Simulation summary

Sr2TeI2 [P-3m1], +2% biaxial strain in the (0001) plane
functional: PET-MAD-S 1.6+D3(BJ) (machine-learned potential)
volume: 42.1 Å³/atom

Cs3ClBr2 [Immm, No. 71]
functional: optB88-vdW
volume: 45.8 Å³/atom

WNbTa4C3 [P3m1, No. 156]
functional: LDA
volume: 13.3 Å³/atom

SeOF2 [Pca21], at 4 GPa
functional: r²SCAN+D4
volume: 13.4 Å³/atom
measured: SeOF2 (Pca21) at ambient pressure: volume 16.44 Å³/atom (diffraction)

1T-palladium diselenide, at 2 GPa
functional: r²SCAN+rVV10
volume: 19.2 Å³/atom
measured: PdSe2 (Pbca) at ambient pressure: volume 21.20 Å³/atom (diffraction)

NiCu2Pt3Nb6 [C2/m, No. 12]
functional: vdW-DF2
volume: 16.9 Å³/atom

Pt2Hf2Se7Te [P3m1, No. 156], at 2 GPa
functional: rVV10
volume: 23.6 Å³/atom

AuAg2Ti [Fmmm, No. 69]
functional: r2SCAN
volume: 17.1 Å³/atom

Y6Sb3AsSe2 [C2, No. 5]
functional: PBEsol
volume: 26.0 Å³/atom

Au2SnBr6 [R-3], at 4 GPa
functional: optB88-vdW
volume: 25.9 Å³/atom

In2Au [C2/c, No. 15]
functional: r2SCAN
volume: 22.2 Å³/atom
measured: In2Au (Fm-3m): volume 22.91 Å³/atom (diffraction)

CuMgKSe2 [P2/c, No. 13]
functional: r²SCAN+SOC
volume: 26.4 Å³/atom

ordered AlP0.75As0.25 [Amm2, No. 38]
functional: GFN1-xTB (tight binding)
volume: 21.4 Å³/atom

cubic antiperovskite Mg3NSb, -1.6% biaxial strain in the (001) plane
functional: PBEsol
volume: 16.0 Å³/atom

TaPt2 [Immm], at 6 GPa
functional: HSEsol
volume: 15.1 Å³/atom
measured: TaPt2 (Cmcm) at ambient pressure: volume 15.90 Å³/atom (diffraction)

Pt2Sn3S8Se2 [P3m1, No. 156], -0.5% uniaxial strain along [11-20]
functional: r²SCAN+rVV10+SOC
volume: 21.9 Å³/atom

spinel trizirconium tetranitride
functional: PET-OMat-S (machine-learned potential)
volume: 13.7 Å³/atom
measured: Zr3N4 (I-43d): volume 10.94 Å³/atom (diffraction)

AuFeSr2O6 [R-3, No. 148]
functional: PBEsol
remark: not the ground state
volume: 12.0 Å³/atom

GaCoMn2 [F-43m, No. 216], +2.4% biaxial strain in the (111) plane
functional: SevenNet-l3i5 (machine-learned potential)
volume: 12.9 Å³/atom

ZnAs (zinc monoarsenide) [Pbca, No. 61], at 12 GPa
functional: r2SCAN
volume: 17.2 Å³/atom
measured: ZnAs (Pbca) at ambient pressure: volume 19.49 Å³/atom (300 K, diffraction)

chalcopyrite magnesium silicon nitride [I-42d, No. 122], at 5 GPa
functional: PET-MAD-S 1.6+D3(BJ) (machine-learned potential)
volume: 10.2 Å³/atom

MgCu2SiTe4 [I-42m]
functional: PBE0
volume: 27.9 Å³/atom

AuAg2K3F6 [C2/m, No. 12]
functional: HISS+SOC
volume: 22.4 Å³/atom

ordered Hf0.5Zr0.5O2 [Pmn2_1, No. 31]
functional: r2SCAN
volume: 10.0 Å³/atom

Al4NiCuRh6 [I4/mmm, No. 139], -0.75% biaxial strain in the (100) plane
functional: r2SCAN
volume: 12.9 Å³/atom

Mg4SiGeO8 [F-43m]
functional: r2SCAN
volume: 9.7 Å³/atom

Ga2Te3 (gallium sesquitelluride) [Cm, No. 8]
functional: PBEsol
volume: 30.7 Å³/atom

KRb2TeH [P4/mmm, No. 123]
functional: PET-OMat-S (machine-learned potential)
volume: 34.8 Å³/atom

GaPt2Mg4Ge [P-6m2, No. 187]
functional: SevenNet-l3i5 (machine-learned potential)
volume: 18.1 Å³/atom

MgCa2Te2S [Immm, No. 71]
functional: SevenNet-l3i5 (machine-learned potential)
volume: 27.8 Å³/atom

GaCu3 [Fm-3m, No. 225]
functional: r2SCAN
volume: 12.2 Å³/atom

SnCdAgCuS2Te2 [C2, No. 5]
functional: PBEsol
volume: 26.3 Å³/atom